Computed values

## IrSbS [Pca21], (010) face, 12.0 Å thick film
HSE06 results
VBM depth below vacuum: 5.19 eV

## Nb10Mo [C2/m]
HSE06 results
density of states within about 0.4 eV of the Fermi energy: 1.102 states/eV per atom

## HfSn2S6 [C2/m]
r2SCAN+D3(BJ) results
computed Eg (direct): 1.481 eV

## Sb2STe2 [P2/m]
PET-OMat-S+D3(BJ) (machine-learned potential) results
GH: 17.78 GPa
E_VRH: 45.31 GPa
highest phonon frequency at q = 0 for the cell used in the calculation: 211.5 cm^-1
Poisson's ratio νH in the Hill approximation: 0.274

## SrV2O6 [C2/m], (010) surface, 3.6 Å film
r²SCAN results
specific surface energy: 0.55 J/m2

## Cs3RbC4O4 [Amm2]
r²SCAN results
formation energy from the elements: -0.97 eV per atom

## Ti2NbRu3 [P4/mmm], (101) face, 8.7 Å thick film
optB88-vdW results
density of states within about 0.2 eV of the Fermi energy: 0.781 states/eV per atom

## Zr9Mo3PdRh5 [P-31m], intermediate defect pair
PBEsol results
density of states within about 0.4 eV of the Fermi energy: 0.616 states/eV per atom
energy change ΔE on forming the pair from isolated defects: -0.077 eV

## LiH3SO [C2/m]
SG4 results
remark: doubtful: it includes the strain energy of another functional's geometry
excess enthalpy over a mechanical mixture of C2/m LiH3O2 and C2/m LiH3S2: 74.50 meV atom⁻¹

## SnTaO3 [C2], (100) surface, 7.7 Å film
MACE-MPA-0 (machine-learned potential) results
specific surface energy: 0.52 J/m2

## ThS2 (thorium disulphide) [Fm-3m], V_S^× center, 48-site supercell, μ_S at the S-rich limit
PBEsol results
E_f: 4.14 eV

## Ta [Im-3m]
BLYP results
cell volume per atom: 18.8 Å3/atom
experimental value: volume = 18.01 Å³/atom (diffraction)

## TiWRu3Co3 [P4mm], neutral Co vacancy (next to 4 Co, 4 Ru and 4 W), 32-atom cell
PBEsol results
density of states within about 0.4 eV of the Fermi energy: 1.133 states/eV per atom

## TiSn2PtSe8 [P3m1], In substituting for Sn (site 1 of 2), 1 in 6
HSEsol results
remark: doubtful
total spin moment per cell: 0.500 μ_B
largest atomic spin magnetic moment: 0.083 μ_B

## TaW2Re4 [I4mm]
MACE-MPA-0 (machine-learned potential) results
cell volume per atom: 15.7 Å3/atom

## Sc2CoAl4Ge2 [I4/mmm], In substituting for Ge, 1 in 8
HSE06 results
energy of substitution: 1.06 eV

## CsRbMgCrH6 [P3m1]
SevenNet-l3i5 (machine-learned potential) results
cell volume per atom: 17.3 Å3/atom

## TiNiCuAl [F-43m]
PBEsol results
stiffness matrix element C44: 109.0 GPa
Poisson's ratio νH in the Hill approximation: 0.320
speed of sound (longitudinal, polycrystalline): 6.317 km s⁻¹
vt (polycrystal): 3.254 km s⁻¹
Debye temperature (elastic): 464.2 K

## La2AgF8 [C2/m], (010) face, 11.3 Å thick film
HSE06 results
computed bandgap: 0.00 eV

## Ga7BIn4P8As4 [Fmm2]
r²SCAN results
computed bandgap: 1.03 eV

## ScCrS3 [R-3], Hf substituting for Sc, 1 in 6
optB88-vdW results
total spin moment per cell: 19 μ_B
largest atomic spin magnetic moment: 3.106 μ_B

## Hf3GeO8 [P2/m], O_i^× center, supercell of 24 atoms
r²SCAN results
largest atomic shift in the host crystal: 0.638 angstrom

## V6GeSb [Pm-3], Vac_Ge^× center, supercell of 32 atoms
HSE06 results
density of states within about 0.4 eV of the Fermi energy: 0.686 states/eV per atom

## ZrAlMoN3 [I4mm], (110) face, 8.6 Å thick film
r²SCAN results
avg. NN distance rNN: 2.038 angstrom
slab thickness between the outermost nuclei: 6.820 angstrom
minimum atomic pair distance r_min: 1.962 angstrom